First-principles data

At the SevenNet-0 (machine-learned potential) level, cubic CuZnO2 [F-43m] shows a bulk modulus of 128 GPa.
At the EAM (force field) level, rhombohedral WCoAl10 [R-3] shows a bulk modulus of 89 GPa.
According to PET-OMat-S (machine-learned potential), cubic Ni2AuSn [Fm-3m] has a bulk modulus of 146 GPa.
At the PBE+D3(BJ) level, cubic hafnium disulfide [Pa-3] shows a bulk modulus of 114 GPa. As measured, HfS2 (P-3m1) has a bulk modulus of 31.9 GPa.
At the DFT-PBEsol level, TaVN [P4/nmm] shows a bulk modulus of 302 GPa.
According to optB88-vdW, 2H-tungsten diselenide has a bulk modulus of 47 GPa. Experimentally, it has a bulk modulus of 72 GPa.
At the DFT-PBEsol level, L12 AuCu3 [Pm-3m] shows a bulk modulus of 170 GPa. Measurements on it find a bulk modulus of 152 GPa.
According to MACE-MPA-0 (machine-learned potential), rhombohedral CoPdNi2 [R3m] has a bulk modulus of 199 GPa.